Computed values

crystal, space group, experiment, theory, result
Be1 Cu1, "Pm-3m, cubic", volume 9.82 Å³/atom (diffraction), "PBEsol, at 300 K with vibrations", PBEsol volume at 300 K including vibrational effects 9.62 Å3/atom
Cs2CaMgCl6, Fm-3m, -, r²SCAN+rVV10, magnetization M 0.00 μB/atom
SrCoScO5, C2/c, -, r²SCAN+U, volume 14.2 Å3/atom
K2Sn(CO3)2, R-3m, -, r²SCANh, calculated lowest direct bandgap 3.78 eV; density 3.27 g/cc
I1 Ir1 Te1, "Pnma, orthorhombic", -, r²SCAN+D4, formation energy from the elements -0.09 eV per atom
Bi3 I3 O6 Y2, "Fmm2, orthorhombic", -, HSE, calculated energy gap 2.85 eV
In1 Li1 Mo3 O8, "P3m1, trigonal", -, r²SCAN+U, ΔV/V_0 on Li insertion (V_0 = volume of the Li-free host) -2.2 %; average voltage for full Li extraction 3.31 V; average binding energy of the Li atoms 3.31 eV per atom; decomposition energy after full lithium extraction (negative if stable) 129 meV atom⁻¹; energy above hull (E_hull) of the Li-free host framework 129 meV atom⁻¹
Br1 Cl1 Cr1, "I41md, tetragonal", -, r²SCAN+U, volume 26.2 Å3/atom